Calculated properties

* MnS2Zn (No. 8), biaxial ε∥ = -2%, (010) plane: LDA largest local magnetic moment (spin contribution) 3.756 Bohr magnetons
* Co4NbW (No. 216), uniaxial [001] strain of -3%: PBEsol D(E) averaged from about 0.2 eV below to about 0.2 eV above EF 1.676 states/eV per atom, near-EF spin polarization -3.07 %, strain energy 10.02 meV per atom, applied uniaxial stress (σ > 0 for tension) -9.315 GPa
* cobalt thiophosphate (No. 12): HSE06 largest local magnetic moment (spin contribution) 0.905 Bohr magnetons [observed: ordered moment = 3.5 μB (monoclinic layered, single crystal, for Co, 10 K, single-crystal neutron diffraction)]
* CuZnSe2 (R3m), +2% biaxial strain in the (0001) plane, other dimensions held: PBE calculated VBM–CBM gap 0.00 eV
* Ga5AlP6 (Pm): PBEsol (remark: doubtful) electron effective mass 0.31 m₀
* CoCu2Sn (No. 59): PET-OMat-S (machine-learned potential) lowest Γ-point phonon frequency excluding acoustic modes (imaginary reported as negative) 66.64 cm⁻¹
* gold: revPBE atomic volume 18.3 Å³ per atom [observed: volume = 16.88 Å³/atom (293 K, diffraction)]
* cobaltosic oxide (No. 227), P = 1.5 GPa: optB88-vdW largest local magnetic moment (spin contribution) 2.231 Bohr magnetons [observed: Co3O4 (normal spinel, Fd-3m) at ambient pressure: ordered moment = 3.02 μB (for Co)]
* CaMg4Sb4Sr (No. 10): PBEsol bulk elastic modulus 42 GPa
* LaTiO2S (P4/mmm): PBE a-axis length 4.002 Å, lattice parameter c 4.791 Å, ρ_calc 5.429 g/cm^3, mean nearest-neighbour distance 2.246 Å, smallest first-neighbour distance of lanthanum 2.830 Å, longest center-to-vertex distance in the La coordination polyhedron 3.121 Å
* tetragonal TlS (I4/mcm), at 2 GPa: r2SCAN a-axis length 7.686 Å, lattice parameter c 6.821 Å, ρ_calc 7.795 g/cm^3, mean nearest-neighbour distance 2.749 Å [observed: TlS (tetragonal, I4/mcm) at ambient pressure: a = 7.79, c = 6.79 Å, density = 7.61 g/cm³]
* MoReS2Te2 (P3m1), -4.5% biaxial strain in the (0001) plane: optB88-vdW calculated VBM–CBM gap 0.00 eV
* Ta2VP3 (P-6): vdW-DF-cx C33 278.2 GPa, C44 72.75 GPa
* Ge3N8Si3 (No. 174), biaxial ε∥ = +1%, (0001) plane: HSE06@PBE calculated minimum direct band gap 4.535 eV
* elemental gallium-I, +2% uniaxial deformation along [010], cell otherwise fixed: PW91 D(E) averaged from about 0.2 eV below to about 0.2 eV above EF 0.212 states/eV per atom, ⟨vF⟩ 7.909 10⁵ m/s
* PtS4Ti (No. 164): rev-vdW-DF2 formation energy -0.96 eV per atom